monoclinic F5RhSr (space group C2/c, no. 15)
functional: r2SCAN
calculated bandgap energy: 1.13 eV

rhombohedral Cr2Te4Tl (space group R-3m, no. 166)
functional: HSE06
calculated bandgap energy: 0.00 eV

orthorhombic Ga4MgPt2Y (space group Amm2, no. 38)
functional: r2SCAN
calculated bandgap energy: 0.00 eV

monoclinic Ag2Br8CeSn (space group P2/m, no. 10)
functional: HSE06
calculated bandgap energy: 0.00 eV

Cu4Au5In (space group P4/mmm)
functional: HSE06
calculated bandgap energy: 0.00 eV

triclinic Cr2Li5N5 (space group P-1, no. 2)
functional: HSE06
calculated bandgap energy: 0.77 eV

rhombohedral BaO8P2Sr2 (space group R-3m, no. 166)
functional: HSE06
calculated bandgap energy: 7.37 eV

monoclinic Cs2Cu2O19Si8 (space group P21/m, no. 11)
functional: HSE06
calculated bandgap energy: 4.69 eV

rhombohedral HgSSeZn (space group R3m, no. 160)
functional: HSE06
calculated bandgap energy: 1.23 eV

CsRbBe2Br6 (space group C2/c)
functional: HSE06
calculated bandgap energy: 5.67 eV

trigonal Br9Mg2PuRb3 (space group P-3m1, no. 164)
functional: HSE06
calculated bandgap energy: 0.90 eV

hexagonal NbNiZn (space group P63/mmc, no. 194)
functional: r2SCAN
calculated bandgap energy: 0.00 eV

tetragonal Au4Ca2GeZn3 (space group P-4m2, no. 115)
functional: r2SCAN
calculated bandgap energy: 0.00 eV

orthorhombic GeIrNb (space group Pnma, no. 62)
functional: r2SCAN
calculated bandgap energy: 0.00 eV

KBaBiO4 (space group I4mm)
functional: r2SCAN
calculated bandgap energy: 1.47 eV

tetragonal Ga4MgSr5 (space group P4/mmm, no. 123)
functional: r2SCAN
calculated bandgap energy: 0.00 eV

triclinic C11H12ClN3O (space group P-1, no. 2)
functional: r2SCAN+rVV10
calculated bandgap energy: 2.58 eV

monoclinic O33PTa12 (space group C2, no. 5)
functional: r2SCAN
calculated bandgap energy: 0.00 eV

tetragonal Ca8HP5 (space group I-4, no. 82)
functional: HSE06
calculated bandgap energy: 2.17 eV

monoclinic DyIn3Sc2Te6 (space group C2/m, no. 12)
functional: HSE06
remark: 4f levels left out
calculated bandgap energy: 0.00 eV

trigonal CdF6MnPb (space group P-31c, no. 163)
functional: HSE06
calculated bandgap energy: 3.94 eV

monoclinic Cs2F6LaRb (space group P21/c, no. 14)
functional: r2SCAN
calculated bandgap energy: 6.95 eV

monoclinic CuRhZr2 (space group P21/m, no. 11)
functional: r2SCAN
calculated bandgap energy: 0.00 eV

Hf2CoIrSb2 (space group Pm)
functional: r2SCAN
calculated bandgap energy: 1.06 eV

orthorhombic BaIrSr3 (space group Cmcm, no. 63)
functional: r2SCAN+rVV10
calculated bandgap energy: 0.00 eV

monoclinic DyN6Sm5 (space group C2/m, no. 12)
functional: HSE06
remark: 4f levels left out
calculated bandgap energy: 0.68 eV

rhombohedral Cl6LiSc2 (space group R3, no. 146)
functional: HSE06
calculated bandgap energy: 1.78 eV

monoclinic Cd2CuF9Rb3 (space group C2/m, no. 12)
functional: r2SCAN
calculated bandgap energy: 0.95 eV

chalcopyrite CuBSe2 (space group I-42d)
functional: HSE06
calculated bandgap energy: 2.39 eV

orthorhombic O8Se2VY (space group Aem2, no. 39)
functional: HSE06
calculated bandgap energy: 2.57 eV
measured: band gap = 2.7 eV (powder, UV-vis diffuse reflectance)

cubic Ni5Se8Zn (space group F-43m, no. 216)
functional: HSE06
calculated bandgap energy: 0.00 eV

Sr2LuReO6 (space group P-1)
functional: HSE06
calculated bandgap energy: 1.02 eV